crystal & space group & system & theory & remark & result & experiment \\
\hline
BaAgSn & P4/nmm & (100) surface, 7.3 Å film & r2SCAN meta-GGA & - & surface formation energy 0.63 J/m² & - \\
In₂AlBP₄ & Amm2 & Zn_Al center, 1 in 4 & HSE06 hybrid DFT & doubtful: it includes the strain energy of another functional's geometry & substitution energy 1.59 eV & - \\
K₂Ca₂SbBi & P4mm & Te_Bi center, 1 in 4 & DFT (PBEsol) & doubtful: the moment doesn't fit the electron count, so bands are partly filled on this k-mesh & total magnetic moment per cell 0.778 μ_B; maximum atom-resolved spin moment 0.037 μ_B & - \\
Ba₃Cu₂Fe₂O₅Se₂ & Fmmm & Mg_Cu center, 1 in 4 & r2SCAN meta-GGA & not the ground state & substitution energy -1.74 eV & - \\
Cs₂AsBr₅ & I4mm & K_Cs center, 1 in 8 & r²SCAN+SOC & doubtful: it includes the strain energy of another functional's geometry & substitution energy 0.39 eV & - \\
NbMoWCrN₂ & P4mm & - & HSE06 hybrid DFT & - & computed E_gap 0.00 eV & - \\
In₃GaAs₄ & P3m1 & (112̄0) slab, 8.4 Å film & r²SCAN+D4 & - & computed Eg^dir 1.497 eV & bulk In3GaAs4 (alloy, F-43m): band gap 0.57 eV (13 K, photoluminescence) \\
TeO2 & C2/c & V substituting for Te, 1 in 8 & rVV10 & - & substitution energy -3.18 eV & - \\